First-principles data

| formula | symmetry | case | method | remark | result | expt. |
|---|---|---|---|---|---|---|
| La2NiO4 | I4/mmm | +2% biaxial strain in the (001) plane, other dimensions held | r2SCAN meta-GGA | - | maximum atom-resolved spin moment 1.673 Bohr magnetons; elastic strain energy 10.07 meV/atom; mean in-plane stress σ_∥ (positive = tensile) 6.224 GPa | unstrained La2NiO4 (phase not stated): ordered moment = 1.68 μB (for Ni, neutron diffraction) |
| BaCrS2 | P4/nmm | ↑↓↑↓ spin order | HSE06 hybrid DFT | - | maximum atom-resolved spin moment 3.482 Bohr magnetons | - |
| CuMn2IO6 | R3 | - | r2SCAN meta-GGA | - | maximum atom-resolved spin moment 4.008 Bohr magnetons | - |
| HgMn3Se3Te | P3m1 | - | HISS | not the ground state | maximum atom-resolved spin moment 4.658 Bohr magnetons | - |
| CuF6Rh | P-3 | - | HSE06 hybrid DFT | doubtful | maximum atom-resolved spin moment 1.202 Bohr magnetons | - |
| NiO3Ti | R3 | - | vdW-DF2 | - | maximum atom-resolved spin moment 1.522 Bohr magnetons | NiO3Ti (R-3): ordered moment = 2.25 μB (powder, for Ni, neutron diffraction) |
| Br6MnTi | R-3 | - | HSE06 hybrid DFT | - | maximum atom-resolved spin moment 4.546 Bohr magnetons | - |
| M-GdNbO4 | - | (001) plane strained biaxially by +1% | PBEsol+U+SOC | - | maximum atom-resolved spin moment 6.807 Bohr magnetons; maximum absolute local orbital moment 0.008 Bohr magnetons | - |
| Rb2MnI6 | Fm-3m | - | MS1 | - | maximum atom-resolved spin moment 3.351 Bohr magnetons | - |
| CsFeLiS2 | Cmme | up-up-down spin configuration | TASK | - | maximum atom-resolved spin moment 3.385 Bohr magnetons | - |
| Ba2FeO6Sc | P4/mmm | up-up-down spin configuration | BLYP | - | maximum atom-resolved spin moment 2.570 Bohr magnetons | - |
| Ho2CN2O2 | P-3m1 | at 5 GPa | DFT (PBEsol) | - | maximum atom-resolved spin moment 3.841 Bohr magnetons | - |